Within LDA, Pt3Ge3BC (space group Amm2) (remark: doubtful: it includes the strain energy of another functional's geometry) is found to have a formation energy of 0.47 eV/atom.
Mg2Zn3Te5 (space group R3m) was studied in LAK, where its calculated min. direct gap equals 1.986 eV.
Within r2SCAN+rVV10, pyrochlore Lu2Hf2O7 (space group Fd-3m) is found to have a lowest zone-center optical phonon frequency (negative if imaginary) of 25.40 cm⁻¹.
NaBr (space group P63/mmc) (initial structure: wurtzite) was studied in PET-MAD-S 1.6 (machine-learned potential), where its K_0 equals 17 GPa. Experimentally, NaBr (NaCl structure, Fm-3m) has a bulk modulus of 20.31 GPa (Murnaghan fit to 45 kbar, piston displacement compression).
YAlS3 (space group R-3c) (at 2.5 GPa) was studied in LDA (remark: doubtful: it includes the strain energy of another functional's geometry), where its enthalpy with the Pm-3m phase taken as zero equals -343.9 meV atom⁻¹.
SnSiGeO6 (space group P1) (-4.5% biaxial strain parallel to (001)) was studied in PET-OMat-S (machine-learned potential), where its strain-induced change in total energy equals 11.36 meV atom⁻¹ and its mean biaxial stress (tension positive) equals -2.825 GPa.
Within PBE+D3(BJ), Mo3SnS5Se3 (space group P3m1) (-3% uniaxial strain along [11-20]) is found to have a strain-induced change in total energy of 10.36 meV atom⁻¹ and a uniaxial tensile stress (negative in compression) of -5.805 GPa.
Within PBEsol, α-W2C (space group P-3m1) is found to have a cell volume per atom of 12.3 Å3/atom.
Sr2ZrRuO6 (space group I4/m) was studied in PBEsol (remark: doubtful: it includes the strain energy of another functional's geometry), where its formation energy equals -2.67 eV/atom.
W3MoSi8 (space group P2/m) (+3% biaxial strain parallel to (010)) was studied in r2SCAN, where its cell volume per atom equals 14.1 Å3/atom.
Within PBEsol, gamma-P3N5 (space group Imm2) (at 4 GPa) is found to have a calculated min. direct gap of 3.099 eV.
CoAgAl2 (space group P4/mmm) was studied in PBE, where its D(E) averaged from about 0.2 eV below to about 0.2 eV above E_F equals 0.302 states/eV per atom, its average electron speed at the Fermi level equals 6.961 10⁵ m/s, its spin polarization near the Fermi level equals 13.67 % and its highest spin magnetic moment among all atomic sites equals 0.593 μB.
Within LDA, Mn3SnC (space group Pm-3m) (-2% biaxial strain parallel to (001)) is found to have a D(E) averaged from about 0.2 eV below to about 0.2 eV above E_F of 0.781 states/eV per atom, a spin polarization near the Fermi level of -38.64 % and a highest spin magnetic moment among all atomic sites of 0.971 μB. As measured, unstrained Mn3SnC (cubic antiperovskite, Pm-3m) has an ordered moment of 2.4 μB (powder, for Mn, neutron diffraction).
Ni4Si3Ge (space group Pm) (ε_[100] = +2%, uniaxial) was studied in GFN1-xTB (tight binding) (remark: doubtful: it relaxed to a cell whose proportions differ from the given one's by over 8%), where its cell volume per atom equals 13.8 Å3/atom.
GaAl3N4 (space group P-43m) (-3% biaxial strain parallel to (001)) was studied in HSE06@PBE, where its calculated min. direct gap equals 4.527 eV. As measured, GaAl3N4 (alloy, P63mc) has a band gap of 5.2 eV (film, doped, 295 K, photoluminescence).
Within SevenNet-0 (machine-learned potential), TiSi3C4 (space group P3m1) is found to have a formation energy of -0.27 eV/atom.
Within PBEsol, CrTi6C4Al (space group P-6m2) (+1% biaxial (0001) strain at constant perpendicular cell length) is found to have a net magnetic moment μ of 0.19 μ_B/atom.
WMo3S8 (space group Pmm2) (-1% biaxial strain parallel to (010)) was studied in rev-vdW-DF2, where its calculated band gap equals 0.79 eV.
Within PBEsol, AgCu2Ga (space group P4/mmm) (+3% biaxial strain parallel to (001)) (remark: doubtful) is found to have a strain-induced change in total energy of 2.840 meV atom⁻¹.
Within PBE0@PBE, Zn3S2Se (space group Imm2) is found to have a calculated min. direct gap of 3.650 eV.
Within r2SCAN, TiSF2 (space group P4/mmm) (keeping the HfSF2 lattice) (remark: doubtful) is found to have an elastic stiffness coefficient c11 of 115.2 GPa and a Poisson's ratio from the Hill-averaged bulk and shear moduli of 0.144.
Within MACE-MPA-0+D3(BJ) (machine-learned potential), InGaSeTe (space group P-3m1) is found to have a K_0 of 22 GPa.
WMoSTe3 (space group P3m1) (+1.2% [11-20]/[0001] shear strain) was studied in rVV10, where its strain-induced change in total energy equals 0.168 meV atom⁻¹ and its shearing stress equals 0.185 GPa.
HfTiSi2 (space group P21/m) (-1.2% biaxial strain parallel to (001)) was studied in PBEsol, where its cell volume per atom equals 15.5 Å3/atom.
Within PBEsol, TiC3O8 (space group C2) is found to have a formation energy of -1.46 eV/atom.
Tl2Al5 (space group C2/m) was studied in LDA, where its cell volume per atom equals 20.2 Å3/atom.
Within r2SCAN, W2CO (space group Cc) is found to have a calculated band gap of 0.00 eV.
TaTiS2Se2 (space group C2/m) (-0.75% biaxial strain parallel to (100)) was studied in PBE+D3(BJ), where its longest Ta–X distance (X = first-shell neighbor) equals 2.569 angstrom and its relative change in the (100) interplanar spacing equals 0.318 %.
InGaAlP3 (space group P3m1) was studied in PBEsol, where its electron effective mass equals 0.13 m_e.
Within GFN1-xTB (tight binding), WS2 (space group P63/mmc) (+2.4% biaxial (0001) strain at constant perpendicular cell length) is found to have a calculated min. direct gap of 1.782 eV. Measurements on WS2 (P63/mmc) find a smallest direct gap of 1.97 eV (roughly, as the A exciton's energy, at an unstated temperature, by spectroscopic ellipsometry, on exfoliated multilayer flakes).
Within LDA, rock-salt AlN is found to have a cell volume per atom of 8.0 Å3/atom. As measured, AlN (P63mc) has a volume of 10.43 Å³/atom (diffraction).
CuFeSn2O6 (space group R3) was studied in MACE-MPA-0 (machine-learned potential), where its lowest zone-center optical phonon frequency (negative if imaginary) equals 105.2 cm⁻¹.